Calculated properties

HSE06@PBE predicts that MoSeTe [Pm, #6] (+1.6% biaxial strain in (001), no Poisson relaxation) has a calculated band gap of 1.02 eV. PET-OMat-S (machine-learned potential) gives WVO4 [Cmmm, #65] (remark: doubtful: it relaxed to a cell whose proportions differ from the given one's by over 8%; without LO-TO splitting) a highest optical phonon frequency at Γ of 823 cm^-1. r2SCAN meta-GGA gives Ag2Nb3S6Te [Amm2, #38] (-1.5% biaxial strain parallel to (001)) a maximum first-shell bond length around silver of 2.507 Å and a strain component in the direction normal to (001) of 0.949 %. DFT (PBEsol) gives Hf2ZrSiO8 [I-4m2] (+1.5% biaxial strain in the (001) plane, other dimensions held) an average distance from each atom to its closest neighbor of 1.856 Å and a minimum first-shell distance around O of 1.665 Å. DFT-LDA predicts that Cu2InAlO4 [P-3m1, #164] (-1.6% biaxial strain parallel to (0001)) has a calculated band gap of 0.68 eV. MACE-MPA-0 (machine-learned potential) predicts that MgSnN2 [I-42d] has an elastic tensor component C44 of 86.84 GPa, a VRH Poisson's ratio of 0.321, a speed of sound (longitudinal, polycrystalline) of 6.639 km/s, a transverse wave speed cT in a polycrystalline solid of 3.408 km/s and an elastic Debye temperature θD of 467.0 K. DFT (PBEsol) predicts that CLYC (CLYC) (remark: without LO-TO splitting) has a highest optical phonon frequency at Γ of 282 cm^-1. r2SCAN meta-GGA gives Ba2Mn2Sb2O [P6_3/mmc, #194] (remark: not the ground state) an average volume per atom of 27.9 Å^3/atom. As measured, it has a volume of 27.50 Å³/atom (diffraction). DFT-LDA gives a 2D form of CdBr2 (cadmium bromide) a valence band maximum below the vacuum level of 7.43 eV. revTPSS gives InGa2AlO6 [R3, #146] (-2.4% biaxial strain parallel to (0001)) an electron effective mass of 0.25 mₑ. DFT (PBE) gives BaAl2HfO6 [P4/mmm] an average volume per atom of 10.8 Å^3/atom. r2SCAN meta-GGA predicts that TaW2MoN4 [Amm2] has a calculated band gap of 0.00 eV. PET-OMAD-S (machine-learned potential) gives HfWN2 [C2/m] an average volume per atom of 10.8 Å^3/atom. DFT (PBE) predicts that Zn2SSe [P3m1] has a formation enthalpy of -0.75 eV per atom. PET-MAD-S 1.6 (machine-learned potential) gives Hg2SSe [Cm, #8] an average volume per atom of 27.9 Å^3/atom. SevenNet-0+D3(BJ) (machine-learned potential) gives LuScAl2O6 [P2_1/c, #14] an average volume per atom of 11.0 Å^3/atom.